Simulation summary

[r²SCAN] Zn₆S₂Se₃Te in P3m1, No. 156: harmonic mean of the directional hole effective masses = 0.329 m_0
[GGA-PBEsol] Heusler Rh2CuSn in Fm-3m: volume = 14 Å^3/atom; vs observed: volume 14.51 Å³/atom (diffraction)
[revTPSS] NbMoO5 in I4mm: average DOS within approximately ±0.2 eV of the Fermi level = 0.279 states/eV per atom
[PET-OMat-S (machine-learned potential)] WCr2B3 in Amm2, -2% biaxial strain in the (001) plane: volume = 9 Å^3/atom
[GGA-PBEsol] Ni₃N₄ in Fd-3m, No. 227: B0 = 271 GPa
[BLYP] Nb2VRe in P2/m: average DOS within approximately ±0.2 eV of the Fermi level = 0.721 states/eV per atom, average vF = 5.311 10⁵ m/s
[DFT-LDA] ZrSi2O6 in C222: volume = 17 Å^3/atom
[r²SCAN] PdNi₅ in P-6m2, No. 187: average DOS within approximately ±0.2 eV of the Fermi level = 1.318 states/eV per atom, spin polarization near the Fermi level = -75.15 %, max. atomic spin moment ms = 0.820 μB
[GGA-PBE] PdMnSb in F-43m, No. 216, using the NiMnSb cell parameters: average DOS within approximately ±0.2 eV of the Fermi level = 0.195 states/eV per atom, average vF = 10.07 10⁵ m/s, spin polarization near the Fermi level = 97.94 %, max. atomic spin moment ms = 3.904 μB; vs observed: unstrained PdMnSb (half-Heusler, F-43m): ordered moment 3.95 μB (for Mn, spin moment only, XMCD sum rules)
[rVV10] GeBi3SbSe7 in P3m1 (remark: without LO-TO splitting): top zone-centre optical mode = 183 cm^-1
[GGA-PBE] BaTaNb2O6 in Cm: volume = 15 Å^3/atom
[DFT-LDA] MnAuNiIn in F-43m: magnetic moment = 1.0 μ_B/atom
[GGA-PBE] ScInO₃ in R32, No. 155, (0001)-plane biaxial strain: -3%: strain-induced change in total energy = 23.26 meV/atom, mean biaxial stress (tension positive) = -9.943 GPa
[r²SCAN+rVV10] NiAgCuAl in F-43m (remark: doubtful: it includes the strain energy of another functional's geometry): ΔHf = 0.0 eV per atom
[r²SCAN+rVV10] MnCo3 in P4/mmm, -1% biaxial strain in the (001) plane: average DOS within approximately ±0.2 eV of the Fermi level = 0.733 states/eV per atom, average vF = 3.009 10⁵ m/s, spin polarization near the Fermi level = -63.86 %, max. atomic spin moment ms = 3.306 μB; vs observed: unstrained Co0.75Mn0.25 (alloy, Fm-3m): ordered moment 0.6 μB (for Co, average moment)
[MACE-MPA-0 (machine-learned potential)] In₆AlP₇ in I-4m2, No. 119, (001)-plane biaxial strain: +1.5%: strain-induced change in total energy = 2.881 meV/atom, mean biaxial stress (tension positive) = 1.192 GPa